DFT results

When Ag4SiGeTe6 in Cm is calculated with SevenNet-l3i5 (machine-learned potential), the atomic volume is 32 A^3/atom.
We ran mBEEF on CaSeO4 in I41/amd (remark: doubtful) and found that its reciprocal of the direction-averaged inverse hole effective mass is 3.746 mₑ.
We ran DFT-PBEsol on ScNiSi in No. 189 and found that its E_form is -0.9 eV per atom.
When InAlN2 in P3m1 is calculated with PBEsol+D3(BJ), the me* is 0.14 mₑ.
When ordered In₀.₇₅Ga₀.₂₅Se in No. 160 (-1.5% biaxial strain in the (0001) plane) is calculated with r²SCAN+D3(BJ), the unit-cell parameter a is 3.892 Å, the c-axis lattice parameter is 50.68 Å, the mass density is 5.470 g cm⁻³, the average nearest-neighbor distance is 2.586 Å, the shortest Ga–neighbor distance in the first coordination shell is 2.502 Å and the longest Ga–neighbour distance in the first coordination sphere is 2.613 Å.
When Sb₂Se₂Te in No. 166 (at 3 GPa) is calculated with HSE03, the computed minimum direct band gap is 0.377 eV.
We ran r²SCAN+SOC on ZrCu₅Sb in No. 123 and found that its E_form is 0.2 eV per atom.
When BaRhAl₄Si₂ in No. 123 is calculated with DFT-PBEsol, the E_form is -0.6 eV per atom.
When Al5N4As in Imm2 is calculated with DFT-PBEsol, the E_form is -1.1 eV per atom.
We ran DFT (r2SCAN) on BaScAgTeSe₂ in No. 36 and found that its direction-averaged optical dielectric constant is 7.863 and its orientationally averaged refractive index in the long-wavelength limit is 2.804.
We ran r²SCAN+D3(BJ) on 1T-NbTe₂ (+2.25% uniaxial strain along [11-20], other dimensions held) and found that its electronic density of states near the Fermi level (within about 0.2 eV) is 0.649 states/eV per atom, its Fermi velocity averaged over the Fermi surface is 4.372 10⁵ m/s, its strain energy Es is 4.414 meV atom⁻¹ and its axial stress under uniaxial loading (tensile positive) is 2.322 GPa.
We ran DFT (r2SCAN) on K₂GaF₅ in No. 123 (remark: doubtful) and found that its reciprocal of the direction-averaged inverse hole effective mass is 4.003 mₑ.
We ran PET-MAD-S 1.6 (machine-learned potential) on alpha-ThSi2-type LaGe₂ (+1.5% uniaxial strain along [001]) and found that its atomic volume is 24 A^3/atom.
When Hf₂SnTe₃H₆ in No. 8 is calculated with TM, the atomic volume is 14 A^3/atom.
We ran HISS on Ga₄BAs₅ in No. 160 and found that its computed band-gap energy is 0.9 eV.
When orthorhombic Cd₂SnO₄ (+2.4% shear strain between [001] and [010]) is calculated with DFT (r2SCAN), the lowest q = 0 optical phonon frequency ν_opt (minus sign if imaginary) is 76.63 cm^-1.
We ran DFT-PBEsol on K₂MnCl₅Br in No. 107 (remark: doubtful) and found that its reciprocal of the direction-averaged inverse hole effective mass is 1.112 mₑ.
We ran PET-OMAD-S (machine-learned potential) on SnGeSi6 in P-42m (+2.4% biaxial strain in the (001) plane, other dimensions held) (remark: without LO-TO splitting) and found that its ω_max(Γ) is 439 cm^-1.
We ran DFT-PBEsol on Pd₃In in No. 221 (+1% uniaxial strain along [001]) and found that its electronic density of states near the Fermi level (within about 0.2 eV) is 0.828 states/eV per atom, its Fermi velocity averaged over the Fermi surface is 3.502 10⁵ m/s, its strain energy Es is 0.273 meV atom⁻¹ and its axial stress under uniaxial loading (tensile positive) is 0.631 GPa.
We ran vdW-DF-C09 on CuNiSb₂ in No. 164 and found that its electronic density of states near the Fermi level (within about 0.2 eV) is 0.389 states/eV per atom and its Fermi velocity averaged over the Fermi surface is 7.234 10⁵ m/s.
We ran BEEF-vdW on TaPSe in No. 71 and found that its electronic density of states near the Fermi level (within about 0.2 eV) is 0.368 states/eV per atom.
When delafossite CuGaO2 in R-3m is calculated with DFT (r2SCAN) (remark: without LO-TO splitting), the ω_max(Γ) is 726 cm^-1. Measurements on it find a highest zone-centre phonon of 729 cm⁻¹ (rhombohedral delafossite, Raman spectroscopy).
When Cu₃Rh in No. 71 is calculated with SevenNet-0 (machine-learned potential), the highest Γ-point phonon frequency of the simulation cell is 251.9 cm^-1.
We ran rVV10 on ZrV₂S₄Se₂ in No. 164 (-2.25% biaxial strain in the (0001) plane, other dimensions held) and found that its average nearest-neighbor distance is 2.469 Å, its shortest V–neighbor distance in the first coordination shell is 2.378 Å and its longest V–neighbour distance in the first coordination sphere is 2.553 Å.
We ran DFT-PBEsol on ScNbSe₄ in No. 13 (remark: without LO-TO splitting) and found that its ω_max(Γ) is 277 cm^-1.
We ran optPBE-vdW on PbAg₂SiS₃Se in No. 1 and found that its E_form is -0.5 eV per atom.
We ran DFT-PBEsol on Au₃Ge in No. 221 and found that its lowest q = 0 optical phonon frequency ν_opt (minus sign if imaginary) is 48.55 cm^-1.
When ZrMoW4 in F-43m is calculated with DFT (LDA), the electronic density of states near the Fermi level (within about 0.2 eV) is 1.192 states/eV per atom.
We ran DFT (r2SCAN) on Li₃Ga in No. 225 and found that its unit-cell parameter a is 6.339 Å, its mass density is 2.361 g cm⁻³, its average nearest-neighbor distance is 2.745 Å, its shortest Ga–neighbor distance in the first coordination shell is 2.745 Å and its longest Ga–neighbour distance in the first coordination sphere is 2.745 Å.
We ran GAM on ScZr₂N₃ in No. 12 and found that its atomic volume is 12 A^3/atom.
We ran DFT (r2SCAN) on Cr₂IrAu₅ in No. 139 (remark: without LO-TO splitting) and found that its ω_max(Γ) is 203 cm^-1.
When β-Al₂TiO₅ in No. 63 (+2% uniaxial strain along [001], other dimensions held) is calculated with DFT (r2SCAN), the strain energy Es is 3.660 meV atom⁻¹ and the axial stress under uniaxial loading (tensile positive) is 5.562 GPa.